How well do first-principles methods describe BaZn2(PO4)2 (P21/c)?

Volume: calculated: DFT (r2SCAN) 14.76 Å³/atom; hybrid DFT (HSE06) 14.95 Å³/atom | experiment: 14.78 Å³/atom (diffraction)